crystal & space group & system & measured & method & mean atomic volume [Å3/atom] \\
\hline
Ni2ZrSb & Pnma & - & - & DFT-r2SCAN & 16.3 \\
Pt2GaGe & Pmn21, #31 & - & - & DFT-r2SCAN & 16.1 \\
NaMgZn2InS5 & P21/m, #11 & - & - & DFT-r2SCAN & 19.9 \\
Ir2Au4Be3 & I4/mmm, #139 & - & - & DFT-r2SCAN & 13.5 \\
YNb3O6 & P63/mcm, #193 & - & - & DFT-r2SCAN & 12.8 \\
LaNi2As2 & I4/mmm, #139 & - & - & DFT-r2SCAN & 17.4 \\
Zr3C2Bi2 & R-3m & - & - & DFT-r2SCAN & 20.4 \\
Na3Lu5Ag2O10 & R-3m & - & - & DFT-r2SCAN & 14.1 \\
Ti2Pt2PbSn & P-4m2, #115 & - & - & r2SCAN+rVV10 & 20.1 \\
Sr23O22(O2)2 & P4/mmm, #123 & - & - & DFT-r2SCAN & 16.8 \\
CaNb2O4 & Cmm2 & - & CaNb2O4 (Pbcm): volume 12.55 Å³/atom (diffraction) & DFT-PBEsol & 12.4 \\
YIr3B & Cm, #8 & without spin polarization & - & DFT-r2SCAN & 15.1 \\
BaBiO3 & R3, #146 & - & BaBiO3 (C2/m): volume 16.51 Å³/atom (diffraction) & DFT-r2SCAN & 18.2 \\
LiNiCuIn & Pmmm, #47 & - & - & DFT-r2SCAN & 13.6 \\
K3Sr2Ca2Bi3F20 & Cmmm & - & - & DFT-r2SCAN & 15.6 \\
emplectite (BiCuS2) & - & - & volume 21.81 Å³/atom (diffraction) & r2SCAN+rVV10 & 21.6 \\
CsGaC9Te2 & Fmmm & - & - & DFT (LDA) & 18.2 \\
PdAuBi3 & P21/m, #11 & - & - & DFT-r2SCAN & 25.8 \\
BaLaH2OI & P4/nmm, #129 & - & - & r2SCAN+rVV10 & 22.6 \\
La6TaN8 & Fm-3m & - & - & DFT-r2SCAN & 18.1 \\
AlOCl & Pmmn, #59 & - & volume 16.71 Å³/atom (diffraction) & r2SCAN+rVV10 & 14.7 \\
Rh3InBi2 & P6/mmm, #191 & - & - & r2SCAN+rVV10 & 20.6 \\
Na3Ca12Bi4Se3Br9 & Pm-3n & - & - & HSEsol & 29.8 \\
CsW2O6F & C2, #5 & - & - & r2SCAN+rVV10 & 15.9 \\